Calculated properties

1T-molybdenum(IV) telluride, P = 1 GPa | optB88-vdW | density of states within about 0.2 eV of the Fermi energy: 0.388 states/eV per atom | Fermi velocity averaged over the Fermi surface: 3.350 10⁵ m/s
CaMnSSe in Cm, uniaxial [100] strain of +0.8% | PBEsol | largest local spin magnetic moment μ_spin: 4.143 μ_B | energy relative to the unstrained structure: 0.277 meV/atom | uniaxial stress (tension positive): 0.623 GPa
Ge4S2SeTe in Pm | rSCAN (remark: doubtful) | effective mass of electrons: 0.41 m₀
Ag2HfWO6 in C2 | PBE | hole effective mass (harmonic mean over directions): 1.501 m₀
NaBiCl4, sheet | RPBE+D3 (remark: doubtful) | effective mass of electrons: 0.62 m₀
Pb8C5Ge3 in Pm, P = 10 GPa | LDA | density of states within about 0.4 eV of the Fermi energy: 0.297 states/eV per atom
alpha-trimagnesium diantimonide, fixed Mg3Bi2 cell | r²SCAN | single-crystal elastic constant C33: 69.76 GPa | single-crystal elastic constant C44: 8.12 GPa | Voigt-Reuss-Hill Poisson ratio ν_VRH: 0.374 | polycrystalline P-wave velocity: 3.558 km/s | transverse acoustic velocity vT in polycrystalline form: 1.597 km/s | ΘD (elastic): 176.8 K [expt.: unstrained Mg3Sb2 (P-3m1): longitudinal speed of sound 3.794 km/s (polycrystal, resonant ultrasound spectroscopy), transverse speed of sound 1.98 km/s, Debye temperature 241 K (single crystal, calorimetric, T^3 term of low-temperature heat capacity)]
Sb2O3 (diantimony trioxide) in Fd-3m | r2SCAN+D3(BJ) | effective mass of electrons: 0.56 m₀
SnGeSi12 in R3m | PET-MAD-S 1.6 (machine-learned potential) | bulk modulus: 81 GPa
half-Heusler ScNiBi | PBEsol | volume: 19.5 Å^3/atom
hexagonal GST147 in P-3m1 | HSE06@PBE (remark: doubtful: the step to a band edge, which was taken from another method's bands, may not hold here) | calculated band-gap energy: 0.24 eV [expt.: GeSb4Te7 (amorphous): optical gap 0.5 eV (film, optical transmission)]
Sr2BiTaO6 in P4/mmm | BLYP | enthalpy of formation: -2.55 eV atom⁻¹
Zn2SnSiO6 in R3 | PBE | volume: 10.6 Å^3/atom
Si2P2O in Cmc2_1 | SevenNet-0+D3(BJ) (machine-learned potential) | bulk modulus: 37 GPa
ZrN (zirconium mononitride) in P6_3/mmc | LDA (remark: doubtful) | Fermi velocity averaged over the Fermi surface: 4.596 10⁵ m/s
MgCdZn2O4 in P3m1, (0001) in-plane biaxial strain of +1.5% | r²SCAN | calculated smallest valence-to-conduction band gap at the same k-point: 0.402 eV
Eu2Ir3Al9 in Cmcm | PBE+U | cell parameter a: 13.09 Å | b: 7.692 Å | unit-cell edge length c: 9.767 Å
ScIn3O6 in R3, +0.8% biaxial strain in the (0001) plane | MACE-MPA-0 (machine-learned potential) | volume: 13.0 Å^3/atom
La2NiZnSb4 in P-4m2 | PBE | volume: 25.7 Å^3/atom
ordered Ge0.1875Si0.8125 in Cm, (001) in-plane biaxial strain of +1.6% | Tersoff (force field) | volume: 20.9 Å^3/atom
Cd2ZnSe3 in I-4m2 | PBE+D3(BJ) | calculated band-gap energy: 0.68 eV [expt.: Cd2ZnSe3 (alloy, P63mc): band gap 1.99 eV (295 K, photoluminescence)]
Ba2ZrSnO6 in P4/mmm | PBE | volumetric mass density: 6.460 g/cm^3 | mean nearest-neighbour distance: 2.275 Å | cell parameter a: 5.939 Å | unit-cell edge length c: 4.231 Å | average distance from the Ba site to its 12 nearest neighbors: 2.977 Å
ordered CoGa0.5Al0.5 in P4/mmm, (110) in-plane biaxial strain of +1% | PBE+SOC | density of states within about 0.2 eV of the Fermi energy: 0.549 states/eV per atom | Fermi velocity averaged over the Fermi surface: 2.483 10⁵ m/s
GaN in P63/mmc | PBE | volume: 10.0 Å^3/atom [expt.: GaN (P63mc): volume 11.52 Å³/atom (diffraction)]
Al2NTe in R-3m | PBE | volume: 15.9 Å^3/atom
Ba3ZrTi2O9 in Pmm2, uniaxial [001] strain of +1% | PBEsol | longest Ti–neighbour distance in the first coordination sphere: 2.030 Å | mean transverse normal strain: -0.211 %
Sb2FeGaO6 in R3, (0001) in-plane biaxial strain of -3% | PBE (remark: doubtful: the k-points may have missed a band edge, or a crossing of bands) | hole effective mass (harmonic mean over directions): 1.855 m₀
Mn2PtNi5 in Cmmm, uniaxial [100] strain of +2% | PW91 | density of states within about 0.2 eV of the Fermi energy: 0.915 states/eV per atom | electron spin polarization in an energy window around EF: 4.36 % | largest local spin magnetic moment μ_spin: 3.350 μ_B
ordered Ga0.5Al0.5N in Pmc2_1 | MACE-MPA-0 (machine-learned potential) | enthalpy of formation: -1.00 eV atom⁻¹
MgNiS2 in Fd-3m | rVV10 | net magnetization: 0.41 Bohr magnetons per atom
ordered AuBr0.5I0.5 in R3m | PBEsol | volume: 31.0 Å^3/atom
ordered Mg0.75Zn0.25O in Imm2, uniaxial [100] strain of +1% | PBEsol | volume: 11.3 Å^3/atom